Computed values

* strontium nickel molybdate (#225), pressure: 4.5 GPa: GGA-PBE volume 12.1 Å³ per atom [expt.: Sr2NiMoO6 (I4/m) at ambient pressure: volume = 12.16 Å³/atom (diffraction)]